{"formula": "Hf3TaS2Se6", "sg": "P2/m", "case": "sheet, 1 layer", "xc": "rVV10", "formation energy [eV per atom]": -1.1}
{"formula": "ZnNiPtHf", "sg": "I-4m2, No. 119", "case": "(1 0 0) surface plane, 9.9 Å film", "xc": "HSEsol", "density of states within about 0.2 eV of the Fermi level [states/eV per atom]": 0.498}
{"formula": "BaSr2Pd", "sg": "Cmcm", "case": "(001) surface, 10.4 Å film", "xc": "r²SCAN+SOC", "surface energy [J/m²]": 0.4}
{"formula": "Ag2NaPS4", "sg": "I-42m, No. 121", "xc": "PET-OMat-S (machine-learned potential)", "formation energy [eV per atom]": -0.4}
{"formula": "SrPb2Te3", "sg": "C2/m", "xc": "mBEEF", "remark": "doubtful", "electron effective mass [electron masses]": 0.16}
{"formula": "IrLiNa2Cl6", "sg": "R3, No. 146", "case": "neutral interstitial copper, 40-atom cell, from the pure elements", "xc": "PET-OMat-S (machine-learned potential)", "formation energy [eV]": 0.9}
{"formula": "Zn3Ag9Sr", "sg": "C2/m, No. 12", "case": "neutral interstitial oxygen, 26-atom cell, from the pure elements", "xc": "SevenNet-0 (machine-learned potential)", "formation energy [eV]": -1.5}
{"formula": "RuMgBa2O6", "sg": "Fm-3m, No. 225", "case": "zinc substituting for magnesium, 1 in 4", "xc": "r2SCAN meta-GGA", "remark": "not the ground state", "lattice constant a [Å]": 8.059, "mean distance from the doped site to its 6 nearest neighbours [Å]": 2.102, "change in volume per atom [%]": 0.131}
{"formula": "SnLi4O4", "sg": "Cmcm, No. 63", "xc": "DFT-LDA", "remark": "doubtful: it includes the strain energy of another functional's geometry", "formation energy [eV per atom]": -2.1}
{"formula": "AlGa2MgCa", "case": "(100)-oriented film, about 11 Å thick", "xc": "DFT (PBEsol)", "density of states within about 0.2 eV of the Fermi level [states/eV per atom]": 0.420}
{"formula": "6R-TaS2", "case": "niobium substituting for tantalum (site 2 of 2), 25% Nb", "xc": "rVV10", "density of states within about 0.4 eV of the Fermi level [states/eV per atom]": 0.556}
{"formula": "CuAuCo2N", "sg": "P4/mmm, No. 123", "xc": "TASK", "magnetic moment [μB per atom]": 0.7}
{"formula": "tetragonal CuSrO2", "case": "silicon substituting for copper, 12.5% Si", "xc": "r2SCAN meta-GGA", "mean distance from the doped site to its 4 nearest neighbours [Å]": 1.617, "change in volume per atom [%]": 4.293}
{"formula": "ordered Sn0.5Si1.5GeC", "sg": "Fmm2, No. 42", "xc": "DFT (PBEsol)", "density of states within about 0.4 eV of the Fermi level [states/eV per atom]": 0.260}
{"formula": "La2ZnN2", "sg": "I4/mmm", "xc": "BEEF-vdW", "density of states within about 0.4 eV of the Fermi level [states/eV per atom]": 0.359}
{"formula": "GaCuDy2", "sg": "P4/mmm, No. 123", "xc": "DFT-LDA", "remark": "not the ground state", "density of states within about 0.2 eV of the Fermi level [states/eV per atom]": 6.600, "mean Fermi velocity [10⁵ m/s]": 0.442, "spin polarisation near the Fermi level [%]": -89.17, "largest spin moment on one atom [μB]": 4.654}
{"formula": "PdScLiGe", "sg": "F-43m, No. 216", "case": "(1 1 0) surface plane, 8.8 Å film", "xc": "DFT (PBEsol)", "work function [eV]": 2.9}
{"formula": "ordered In0.4Al0.6Sb", "sg": "Imm2, No. 44", "case": "(0 1 0) surface plane, 11.1 Å film", "xc": "PET-MAD-S 1.6 (machine-learned potential)", "surface energy [J/m²]": 0.5}
{"formula": "ordered Cd0.5Zn0.5S0.5Se0.5", "sg": "P-4m2, No. 115", "lab value": "Cd0.5Zn0.5S0.5Se0.5 (wurtzite, P63mc): band gap = 2.45 eV (film, 300 K, optical transmission)", "xc": "HSE12s", "theoretical widest gap near the Fermi level [eV]": 2.195, "theoretical gap between filled and empty levels [eV]": 2.195}
{"formula": "Lu4Sr2BaO9", "sg": "R3, No. 146", "xc": "HSE06 hybrid DFT", "energy of mixing from Ba3Lu4O9 and Sr3Lu4O9 in the R3 structure [meV/atom]": -10.76}
{"formula": "AlCu2Pt2", "sg": "R-3m, No. 166", "case": "neutral antisite copper on the aluminum sublattice, 35-atom cell", "xc": "r2SCAN meta-GGA", "density of states within about 0.4 eV of the Fermi level [states/eV per atom]": 0.519}
{"formula": "La2AsTe", "sg": "P4/mmm", "case": "(110) surface, 6.3 Å film", "xc": "r2SCAN meta-GGA", "density of states within about 0.2 eV of the Fermi level [states/eV per atom]": 0.505}
{"formula": "CuCsS", "sg": "Cmcm, No. 63", "xc": "HSE06 hybrid DFT", "theoretical band gap [eV]": 2.8}
{"formula": "Au2Ag7InSn2", "sg": "Amm2", "case": "neutral Ag-on-Au antisite, 36-atom cell", "xc": "TPSS", "density of states within about 0.4 eV of the Fermi level [states/eV per atom]": 0.308}